GGA-PBEsol gives HfZr3O8 (space group I-42m) a calculated largest eigenvalue gap in the neighborhood of the Fermi level of 4.077 eV and a calculated energy gap between occupied and unoccupied states of 4.077 eV. GGA-PBE gives the (010) surface of Pb2ZrTiO6 (space group Amm2) (12.0 Å film) a calculated bandgap energy of 2.48 eV. r²SCAN+D3(BJ) gives SbAsI6 (space group R3) a volume of 39.6 A^3/atom. GGA-PBEsol gives the B20 OsSi(0 0 1) surface (t_film = 9.5 Å) an average distance from each atom to its closest neighbor of 2.366 Å, a slab thickness between the outermost nuclei of 8.249 Å and a separation of the closest pair of atoms of 2.284 Å. r²SCAN gives ordered Ga0.25Al0.75Sb (space group Pm) a Voigt–Reuss–Hill shear modulus of 32.37 GPa, an isotropic Young's modulus in the Voigt–Reuss–Hill (VRH) scheme of 81.27 GPa, an isotropic Poisson ratio (VRH) of 0.255, a Vickers hardness predicted by an empirical model of 4.888 GPa, a v_L (polycrystal) of 4.675 km/s and a polycrystalline shear wave velocity of 2.681 km/s. LDA gives NbMnGe (space group P-62m) an electronic density of states near the Fermi level (within about 0.2 eV) of 0.756 states/eV per atom, a spin polarization near the Fermi level of 19.74 % and a maximum local spin moment of 0.592 Bohr magnetons. PBEsol+SOC gives the rock-salt InAs(0 0 1) surface (space group Fm-3m) (t_film = 11.3 Å) an electronic density of states near the Fermi level (within about 0.2 eV) of 0.493 states/eV per atom. LAK gives the β-Sn3N4(0001) surface (space group P63/m) (t_film = 8.7 Å) an EA of 5.66 eV. LDA predicts that 3R-MoSe2 (space group R3m) has a calculated bandgap energy of 0.73 eV. As measured, MoSe2 (3-layer polytype, R3m) has an optical gap of 1.51 eV (nanostructure, 2 layers, photoluminescence). GGA-PBEsol predicts that PdPtSn8 (space group C222) has an a-axis lattice constant of 6.429 Å, a unit-cell edge length b of 11.42 Å, a c-axis lattice parameter of 6.408 Å, a crystal density of 8.836 g/cm³, an average distance from each atom to its closest neighbor of 2.783 Å and a separation of the closest pair of atoms of 2.781 Å. LDA gives the In2Ga2AlP5(11-20) surface (space group R3m) (t_film = 7.9 Å) a calculated bandgap energy of 1.28 eV. HSE06@PBE gives a thin film exposing the (110) face of CdSe (approx. thickness 13 Å, S instead of the outermost Se) an E_vac − E_VBM of 6.30 eV. GGA-PBEsol gives Al3GaP2As2 (space group Pm) a formation enthalpy of -0.46 eV/atom. HSEsol predicts that a 2D sheet of ScGeBiTe4 (space group R3m) (1L) has a calculated direct gap E_g,dir of 1.253 eV. GGA-PBEsol gives ordered Zr0.5Ti0.5Si (space group P21/m) an electronic density of states near the Fermi level (within about 0.2 eV) of 0.307 states/eV per atom. GGA-PBEsol predicts that the point defect Ga_Hf in ordered Ti0.5Hf0.5O2 (space group F-43m) (1 in every 4 substituted) has an a-axis lattice constant of 8.570 Å, a mean dopant–neighbour distance over the 4 closest atoms of 1.831 Å and a relative change in volume per atom of -2.490 %. GGA-PBEsol gives Li4SeS (space group P4/mmm) a crystal density of 2.361 g/cm³, an average distance from each atom to its closest neighbor of 2.493 Å, a mean Se–neighbor distance (8 nearest neighbors) of 2.542 Å and a mean S–neighbor distance (8 nearest neighbors) of 2.483 Å. rev-vdW-DF2 gives the point defect Mg_In^{0} (next to 6 In and 6 Zr) in MgZrInC (space group P-6m2) (supercell of 32 atoms) an electronic density of states near the Fermi level (within about 0.4 eV) of 0.342 states/eV per atom. MACE-MPA-0+D3(BJ) (machine-learned potential) predicts that the point defect Al_Sc^{0} (site 2 of 2) in Sc2GaAlO6 (space group R3) (40-site supercell, all Δμ = 0 relative to the elemental phases) has a formation energy of 1.58 eV. GGA-PBEsol gives the TaMoN2(10-10) surface (space group P-3m1) (t_film = 5.0 Å) an average distance from each atom to its closest neighbor of 2.108 Å, a slab thickness between the outermost nuclei of 3.754 Å and a separation of the closest pair of atoms of 2.095 Å. GGA-PBEsol predicts that InGaAl2O6 (space group Cm) has an average ε_∞ of 3.734 and a mean long-wavelength refractive index of 1.932. GGA-PBEsol predicts that a 2D sheet of HfZrN2Cl2 has a calculated largest eigenvalue gap in the neighborhood of the Fermi level of 2.072 eV and a calculated energy gap between occupied and unoccupied states of 2.072 eV. GGA-PBEsol predicts that the ε-FeSi(0 0 1) surface (space group P213) (t_film = 6.6 Å) (remark: doubtful) has a vacuum work function of 4.57 eV. GGA-PBE gives the TiVSi4(1 1 0) surface (space group F222) (t_film = 8.1 Å) an electronic density of states near the Fermi level (within about 0.2 eV) of 0.672 states/eV per atom.